PBEsol+D3 predicts that ZnN6 (P21/c) (remark: doubtful: it includes the strain energy of another functional's geometry) has an E_f of 0.24 eV atom⁻¹. In experiments on ZnN6 (phase not stated), the formation enthalpy is 52 kcal/mol, or 0.322 eV/atom (298.15 K).
DFT-PBEsol predicts that AlCo5 (No. 123) has a mean atomic volume of 10.8 Å^3/atom.
DFT-PBEsol predicts that AgCd2GaS4 (Pmn21) has a mean atomic volume of 22.9 Å^3/atom. Measurements on it find a volume of 23.30 Å³/atom (293 K, diffraction).
optPBE-vdW predicts that Bi2Rb2Sc2Te (No. 139) has an electronic DOS in a window of about ±0.2 eV centered on the Fermi energy of 0.330 states/eV per atom.